Simulation summary

PBE+D3(BJ) gives monoclinic ordered W$_{0.5}$Mo$_{0.5}$S$_{2}$ (Pm, monoclinic) (remark: doubtful) a m$_{e}$* of 0.61 m_e.

PBE0@PBE gives tetragonal ordered In$_{0.25}$Ga$_{0.25}$Al$_{0.5}$N (P$\bar{4}$m2, tetragonal) a theoretical energy band gap of 3.4 eV.

WC predicts that tetragonal InPd$_{5}$P (P4/mmm, tetragonal) has an electronic density of states near the Fermi level (within about 0.2 eV) of 0.161 states/eV per atom.

r2SCAN predicts that beta-FeB (biaxially strained by +2% in the (001) plane) has an electronic density of states near the Fermi level (within about 0.2 eV) of 0.572 states/eV per atom, a spin polarization ratio near the Fermi energy of -44.67 % and a maximum site-projected spin moment of 2.131 μB. In experiments on unstrained FeB (Pnma), the ordered moment is 1.1 μB (for Fe, 4 K, magnetisation).